- Hf4ZrSe10 (P-3m1), +1.2% biaxial strain in the (0001) plane: MACE-MPA-0+D3(BJ) (machine-learned potential) ΔE vs. the undeformed cell 2.625 meV/atom, average in-plane stress (tensile positive) 1.427 GPa
- ordered Ta0.5Nb0.5C (Pmm2): GGA-PBEsol ΔEf -0.23 eV per atom
- intermetallic FePtPdNi (Pmmm), biaxial ε∥ = -3.6%, (010) plane: GGA-PBE length of lattice vector a 3.544 Å, lattice parameter b 4.003 Å, cell length c 3.729 Å, ρ 13.06 g/cc, mean distance to the closest neighbouring atom 2.572 Å, shortest bond length from Pd to its first coordination sphere 2.572 Å
- GeSiC2 (P3m1), P3m1 order with 12% unlike pairs: LAK (remark: doubtful: it includes the strain energy of another functional's geometry) total energy with respect to the P3m1 configuration with 25% unlike-atom pairs 1.273 meV/atom
- ordered GaP0.5As0.5 (Pmn21), biaxial ε∥ = -2%, (001) plane: HSE06@PBE (remark: doubtful: the k-points may have missed a band edge, or a crossing of bands) computed band gap 1.86 eV [experiment: unstrained GaP0.5As0.5 (alloy, F-43m): band gap = 2.0 eV (300 K)]
- LuScAl2O6 (lutetium scandium aluminum oxide) (P4/mmm): MACE-MPA-0 (machine-learned potential) VRH shear modulus G 131.1 GPa, Young's modulus E in the Hill approximation 325.1 GPa, C11 403.8 GPa, C12 110.7 GPa, C13 110.0 GPa, C33 408.4 GPa
- PbCdO2 (lead cadmium oxide) (P4/nmm): WC computed Eg (direct) 1.570 eV
- PbGe4SiN8 (C2/m): GGA-PBE average electron effective mass 0.17 m0
- intermetallic FePtNi6 (P4/mmm): PET-OMat-S (machine-learned potential) lowest q = 0 optical phonon frequency ν_opt (minus sign if imaginary) 115.7 cm-1
- NaRbSn2I6 (P4/mmm): PBE+D3(BJ) computed Eg (direct) 0.294 eV
- InVSe4 (indium vanadium selenide) (P21/c), ferromagnetic (001) planes stacked antiferromagnetically: GGA-PBEsol net spin moment 0.00 μ_B/atom
- HfZrTi2O8 (hafnium zirconium titanium oxide) (Cmm2): GGA-PBE computed Eg (direct) 2.390 eV